formula, space group, case, method, remark, result, experiment
ordered Mg0.5Hg0.5Se(11-20) surface, P3m1, 4.3 Å film, PBE+D3, -, EA 3.68 eV, -
Ta2NbWMo2, Cmm2, -, GGA-PBEsol, without LO-TO splitting, ω_max(Γ) 234 cm-1, -
WPt, P4/mmm, "(101) surface, 11.4 Å film", r2SCAN meta-GGA, -, work function Φ 5.26 eV, -
HfWN2, P-6m2, -, GGA-PBE, -, single-crystal elastic constant C13 151.7 GPa; single-crystal elastic constant C33 602.2 GPa; single-crystal elastic constant C44 183.8 GPa; polycrystalline Poisson's ratio ν (Hill average) 0.233; vL (polycrystal) 6.190 km/s; vt (polycrystal) 3.654 km/s, -
ordered HgS0.5Se0.5, P3m1, "substitutional bromine on the selenium site, 1 in 9", r2SCAN meta-GGA, -, computed HOMO-LUMO gap 0.000 eV, -
B1 LiCl(001) surface, -, 12.8 Å film, GGA-PBEsol, -, mean nearest-neighbour distance 2.498 Å; slab thickness between the outermost nuclei 10.29 Å, -
MgBeO2, P3m1, "(11-20) surface, 4.5 Å film", GGA-PBEsol, -, ionisation energy 5.48 eV, -
L12 PdPt3(111) surface, -, 4.6 Å film, GGA-PBE, -, work function Φ 5.50 eV, -
ScInAl2O6(10-10) surface, P-3m1, 11.2 Å film, SevenNet-l3i5 (machine-learned potential), -, surface energy γ 1.00 J m-2, -
ordered Ge0.5Si0.5O2(001) surface, P21/c, 7.1 Å film, GGA-PBE, -, ionisation energy 7.16 eV, -
Mg2PdAg, P4/mmm, "substitutional lead on the silver site, 1 in 8", GGA-PBE, -, "lattice parameter a 3.240 Å; c-axis lattice parameter 6.777 Å; ⟨dNN⟩ (dopant site, 14-fold coordination) 3.137 Å; relative variation of the volume per atom 2.181 %", -
ordered Sc0.5Al0.5N, R-3m, "substitutional gallium on the aluminum site, 1 in 7", GGA-PBEsol, -, substitution energy E_sub 2.31 eV, -
trigonal Te, P3221, "Bi substituting for Te, 1 in 27", GGA-PBEsol, doubtful, c-axis lattice parameter 5.929 Å, -
HfZrTaSe6, -, "neutral Se vacancy (next to 2 Ta and 1 Zr) in a sheet, 27-atom cell", r2SCAN meta-GGA, -, mean density of states in a window of roughly ±0.4 eV centred on EF 0.331 states/eV per atom, -
ordered AlAs0.75Sb0.25(11-20) surface, R3m, 4.1 Å film, GGA-PBE, -, ionisation energy 5.49 eV, -
Li2SnN2, P-3m1, -, MACE-MPA-0 (machine-learned potential), -, formation enthalpy -0.28 eV/atom, -
IrPt(010) surface, Pmmn, 9.6 Å film, GGA-PBEsol, -, work function Φ 5.70 eV, -
ZnGaPS, R3m, -, HSE06@PBE, -, computed band gap 2.78 eV, -
PdNiGe2, P21/m, -, PET-OMat-S (machine-learned potential), -, G_VRH 44.70 GPa; VRH-averaged elastic modulus E 119.7 GPa, -
CoFe, C2/m, "(100) surface, 12.7 Å film", MACE-MPA-0 (machine-learned potential), -, surface energy γ 2.61 J m-2, -
AlAs, -, "thin film exposing the (10-10) face, about 14 Å thick, with P for the outermost As", LAK, -, EA 3.64 eV, -
HfS2, -, "neutral sulfur vacancy in a sheet, 36-atom cell, Hf-rich", GGA-PBE, doubtful: it includes the strain energy of another functional's geometry, defect formation enthalpy ΔHf -0.23 eV, -
MnFeP2, Pmn21, -, r2SCAN meta-GGA, -, mean density of states in a window of roughly ±0.2 eV centred on EF 0.608 states/eV per atom; spin polarization near EF -55.10 %; maximum local spin moment 1.123 μ_B, -
RhPtO4, Cmmm, -, GGA-PBE, -, mean density of states in a window of roughly ±0.4 eV centred on EF 0.550 states/eV per atom, -
CrPS4, C2/m, -, rev-vdW-DF2, -, computed band gap 0.52 eV, optical gap 1.4 eV (optical absorption edge)
Sb2SeTe2, R3m, "nanosheet, 2 layers", DFT-LDA, -, computed lowest direct band-gap energy E_dir 0.378 eV, "bulk Sb2SeTe2 (alloy, R-3m): band gap 0.24 eV (300 K, infrared transmission)"
YLuV2O8, I-4m2, -, PET-MAD-S 1.6+D3(BJ) (machine-learned potential), -, G_VRH 52.42 GPa; VRH-averaged elastic modulus E 139.4 GPa; single-crystal elastic constant C11 251.7 GPa; single-crystal elastic constant C12 53.41 GPa; single-crystal elastic constant C13 80.62 GPa; single-crystal elastic constant C33 306.2 GPa, -
Ca3Al2Ge2, Immm, "neutral Ca vacancy (7-fold site), 35-atom cell, from the pure elements", GGA-PBE, -, defect formation enthalpy ΔHf 2.16 eV, -
ordered WS1.2Se0.8, Cm, "neutral selenium-on-sulfur antisite (site 4 of 6), 30-atom cell", PBE+D3(BJ), -, "avg. 1NN radial relaxation around the defect (+ outward, − inward) 0.016 Å; maximum displacement of a host atom from its unrelaxed position 0.027 Å", -
H4PF, P63mc, "neutral hydrogen vacancy (next to 1 F), 36-atom cell", HSE06@PBE, -, computed maximum bandgap in the neighbourhood of the Fermi energy 3.105 eV; computed HOMO-LUMO gap 2.546 eV; total spin magnetic moment of the cell 1 μ_B; maximum local spin moment 0.341 μ_B, -
InPS4, C2, "substitutional germanium on the phosphorus site, under +0.75% of biaxial strain in the (100) plane, 1 in 5", r²SCAN+D3(BJ), "doubtful: the moment doesn't fit the electron count, so bands are partly filled on this k-mesh", total spin magnetic moment of the cell 0.704 μ_B; maximum local spin moment 0.066 μ_B, -
Y2ScIn3AlGaN8, Cm, -, GGA-PBE, -, formation enthalpy -0.81 eV/atom, -